Simulation summary

tetragonal O2Rb2Zn in I4/mmm / r2SCAN+rVV10 / ρ_calc 3.98 g/cm^3 / energy above the convex hull of competing phases 41 meV atom⁻¹ / atomization energy per atom 3.24 eV/atom
monoclinic BeP in C2/m / r2SCAN / net magnetization 0.00 Bohr magnetons per atom
orthorhombic BS3Tb in Pna21 / r2SCAN (remark: without LO-TO splitting) / highest Γ-point phonon frequency 881 cm-1
orthorhombic Ga5Lu in Cmmm / r2SCAN / net magnetization 0.00 Bohr magnetons per atom
BaSr3H4I4 in P4mm / r2SCAN / mean atomic volume 27.7 Å^3/atom
monoclinic Cs2S3Te in P21/c / r2SCAN+rVV10 / ρ_calc 3.72 g/cm^3 / energy above the convex hull of competing phases 26 meV atom⁻¹ / atomization energy per atom 3.11 eV/atom
cubic AlNiSi in F-43m / phonons alone in PBEsol, at 300 K / electron mean free path at 300 K 14.4 nm
AuCu3-type Pt3Y / r2SCAN / ΔE_f -1.07 eV/atom [lab value: formation enthalpy = -347.6 kJ/mol (direct synthesis calorimetry)]